| formula | space group | theory | volume [Å³/atom] | observed |
|---|---|---|---|---|
| scheelite-type hafnium germanate | - | revPBE | 10.8 | volume = 10.34 Å³/atom (diffraction) |
| CrB-type vanadium monoboride | - | PBE | 9.1 | volume = 9.43 Å³/atom (diffraction) |
| monoclinic InSc$_{2}$N$_{3}$ | #12 | PBEsol | 11.6 | - |
| orthorhombic Pt$_{2}$AlTh | #63 | PBEsol | 19.7 | - |
| tetragonal SnIn | #123 | PBEsol | 26.1 | - |
| tetragonal VTaAl$_{2}$O$_{8}$ | #82 | r2SCAN | 9.6 | - |
| HfSnO4 | P21/c | PBE | 12.7 | - |
| ThFe2CSi | Cmcm | PBEsol | 13.7 | - |
| monoclinic MoNbS$_{4}$ | #12 | LDA | 17.5 | - |
| diamond-cubic Ge | Fd-3m | GFN1-xTB (tight binding) | 24.4 | volume = 22.64 Å³/atom (298 K, diffraction) |
| WVSi4 | P-1 | PBE | 13.4 | - |
| monoclinic Sc$_{5}$In$_{2}$N$_{7}$ | #12 | PET-MAD-S 1.6+D3(BJ) (machine-learned potential) | 11.5 | - |